Computed values

compound; space group; case; theory; remark; result; experiment
Fe₃Pd₂Pt₄Ni₃; P2/m, #10; -; HSE06; doubtful: it includes the strain energy of another functional's geometry; E_form -0.44 eV/atom; -
Mg₇MnO₈; P4/mmm, #123; -; PBEsol; -; maximum spin magnetic moment on a single atom 4.363 μB; -
oP10-FeB₄; -; +3% uniaxial strain along [010]; MS2; -; DOS within ~0.2 eV of E_F 0.283 states/eV per atom; -
Ga2Al3AsSb4; Cm; -; PET-OMat-S+D3(BJ) (machine-learned potential); -; E_form -0.11 eV/atom; -
NbAuIn; P6₃/mmc, #194; -; AM05; -; theoretical bandgap 0.00 eV; -
GaBiC; R3̄m, #166; on the lattice of GaBiO; r2SCAN+rVV10; -; DOS within ~0.2 eV of E_F 0.481 states/eV per atom; -
Ta₂Co; I4/mcm, #140; +1.6% uniaxial strain along [001]; PET-OMAD-S (machine-learned potential); -; atomic volume 15.2 A^3/atom; unstrained Ta2Co (I4/mcm): volume 15.49 Å³/atom (diffraction)
CoSc₂O; R3̄m, #166; -3% uniaxial strain along [0001], other dimensions held; r2SCAN+rVV10; -; theoretical bandgap 0.00 eV; -
Mg₃Y₃Au₂Cu; P6̄2m, #189; -1.2% biaxial strain in the (11-20) plane; r2SCAN; -; "unit cell dimension a 7.542 angstrom; c lattice constant 3.958 angstrom; mass per unit volume 6.705 g/cm³; average distance from each atom to its closest neighbor 2.848 angstrom; shortest Cu–neighbor distance in the first coordination shell 2.678 angstrom; longest center-to-vertex distance in the Cu coordination polyhedron 2.699 angstrom"; -
CaHfPb₂O₆; F4̄3m, #216; -; DD-RSH-CAM; -; "absorption edge at α = 10 μm⁻¹ 5.949 eV; reflectance R at λ = 589 nm 12.53 %; RI at 589 nm 2.096; extinction coefficient κ (λ = 589 nm) 0.000; RI at 193 nm 3.422; extinction coefficient κ (λ = 193 nm) 1.082"; -
MgMn₇S₄Se₄; P3m1, #156; -; PET-OMat-S (machine-learned potential); not the ground state; E_form -0.56 eV/atom; -
FeCoPd6; P4/mmm; -2.25% biaxial strain in the (001) plane; rVV10; -; "DOS within ~0.2 eV of E_F 1.208 states/eV per atom; spin polarisation in the vicinity of the Fermi level -63.06 %; maximum spin magnetic moment on a single atom 3.277 μB; MCA energy (positive for easy-axis anisotropy) 0.048 meV per atom; K_u 0.525 MJ/m³; local orbital moment on the most magnetic species 0.080 μB"; -
ordered Hf₂In₀.₅Ga₀.₅; Cmmm, #65; -; WC; -; theoretical bandgap 0.00 eV; -
SnBi₄S₇; Cm, #8; -; rev-vdW-DF2; -; theoretical minimum direct band gap 0.410 eV; -
CH₃F₂NOS; P1̄, #2; -1% biaxial strain in the (100) plane; HSE06+D3; -; "unit cell dimension a 5.197 angstrom; cell length b 6.177 angstrom; c lattice constant 6.936 angstrom; mass per unit volume 1.871 g/cm³; average distance from each atom to its closest neighbor 1.302 angstrom; shortest N–neighbor distance in the first coordination shell 1.446 angstrom"; CH3F2NOS (P-1): a = 5.22, b = 6.383, c = 7.041 Å (single crystal, 140 K, single-crystal X-ray diffraction, on the paper's own axes)
Pd5AuIn4; P4/mmm; -; PBEsol; -; DOS within ~0.2 eV of E_F 0.354 states/eV per atom; -
α-N; Pa-3; +0.75% shear strain between [001] and [110]; HSE06+D3(BJ); -; theoretical minimum direct band gap 9.463 eV; N2 (Pa-3): optical gap 8.5 eV (film, 6 K, VUV absorption)
CrRh₂; Pnma, #62; -; HSE06; -; DOS within ~0.4 eV of E_F 0.582 states/eV per atom; -
GaAl₅P₅As; P3m1, #156; -; PBEsol; -; atomic volume 20.8 A^3/atom; -
K₂AgMnBr₆; C2/m, #12; spins alternating (010) planes; r2SCAN; doubtful: the gap is so narrow that the bands may be crossed or inverted; theoretical bandgap 0.11 eV; -
Ni4GaSn2Sb; I4/mmm; -; SOGGA11; -; E_form -0.07 eV/atom; -
C₁₈H₁₀Cl₂Bi₂; P2₁/c, #14; -; vdW-DF3-opt2; -; theoretical minimum direct band gap 2.645 eV; -
Cu₃AsS₄; P4̄3m, #215; -2% biaxial strain in the (111) plane; r2SCAN; -; atomic volume 17.7 A^3/atom; unstrained Cu3AsS4 (Pmn21): volume 18.46 Å³/atom (diffraction)
MnIn; P4/mmm, #123; -; PBEsol; -; magnetic moment per atom 1.38 μB per atom; -